Simulation summary

- Ba2FeNbO6 (P4/mmm), F substituting for O (next to 2 Fe), 16.7% F: DFT (PBEsol) (remark: not the ground state) length of lattice vector a 4.060 Å, unit cell dimension c 8.071 Å, average bond length at the dopant site (2 nearest neighbors) 2.052 Å, lattice volume change on a per-atom basis 2.086 %
- orthorhombic Al2PbO4 (#40): DFT (PBEsol) length of lattice vector a 8.465 Å, b lattice parameter 9.209 Å, unit cell dimension c 5.093 Å, ρ 5.439 g/cc, average nearest-neighbor distance ⟨dNN⟩ 1.837 Å, average distance between Pb and its 3 nearest neighbours 2.377 Å; vs experiment: a = 8.458, b = 9.234, c = 5.07 Å (diffraction, on the paper's own axes); Al2PbO4 (P21): density = 5640 kg/m³